Calculated properties

Calculations on AsCdP (I2₁2₁2₁, #24) with LDA yield a calculated E_g of 0.46 eV. With r²SCAN+D3(BJ), we obtain for a freestanding sheet of S₄SnV (C2/m, #12) (2 layers) a magnetic moment of 0.17 μ_B/atom. Calculations on the (110) facet of cubic AlAs (6.0 Å film) with PBEsol yield a surface energy γ of 0.86 J m-2. With BLYP, we obtain for a neutral O interstitial in HfWN2 (P-6m2) (36-atom cell, from the pure elements) (remark: doubtful: it includes the strain energy of another functional's geometry) a formation enthalpy of 2.70 eV. Calculations on InGaO3 (R32) with PBE (remark: doubtful: it includes the strain energy of another functional's geometry) yield a formation enthalpy of -1.63 eV/atom. With LDA, we obtain for a neutral Ge monovacancy in Co₇Ge₆Sc₄ (Im3̄m, #229) (34-atom cell) a mean outward NN displacement Δr around the defect of 0.021 Å and a maximum host-atom displacement of 0.178 Å. Calculations on HfO₇SiY₂ (Cm, #8) with HSE06@PBE yield a calculated min. direct gap of 6.455 eV. Calculations on neutral Au on the Zr site in A15 AuZr₃ (32-atom cell, Zr-rich) with PBE (remark: doubtful: it includes the strain energy of another functional's geometry) yield a formation enthalpy of 1.06 eV. With PBEsol, we obtain for the (110) surface of YScInN3 (I4mm) (4.7 Å film) a surface energy γ of 0.98 J m-2. With HSE06, we obtain for a neutral Lu monovacancy in Al₃LuO₆ (R3, #146) (40-atom cell) a calculated widest gap in the density of states around E_F of 4.813 eV, a calculated HOMO-LUMO gap of 1.413 eV, a net magnetic moment of the simulation cell (spin only) of 3 μ_B and a largest on-site spin moment of 0.630 μ_B. With PET-OMat-S (machine-learned potential), we obtain for a freestanding sheet of SeTeTi an average in-plane Young's modulus of the sheet of 44.79 N/m. With LDA+U, we obtain for a neutral F interstitial defect in cuprite Cu₂O (24-atom cell) a largest on-site spin moment of 0.133 μ_B. Calculations on the (112̄0) facet of C₂SiZr (R3m, #160) (6.6 Å film) with PBEsol yield an electron affinity of 2.92 eV. Calculations on Al₄As₃In₂P₃ (Cm, #8) with PET-OMat-S (machine-learned potential) yield an isotropic shear modulus μ (Hill approximation) of 37.39 GPa, an E_Hill of 94.50 GPa, a Poisson's ratio (Voigt–Reuss–Hill average) of 0.264 and a theoretical Vickers hardness (H_v, empirical model) of 5.646 GPa. As measured, F2Mg (P42/mnm) has a band gap of 12.4 eV (reflectance). Calculations on rutile F₂Mg with PBE0@PBE yield a calculated widest gap in the density of states around E_F of 9.902 eV and a calculated HOMO-LUMO gap of 9.902 eV. Calculations on CHfN₃Ti₃ (P4/mmm, #123) with PBE yield a unit-cell parameter a of 4.346 Å and a lattice parameter c of 4.396 Å.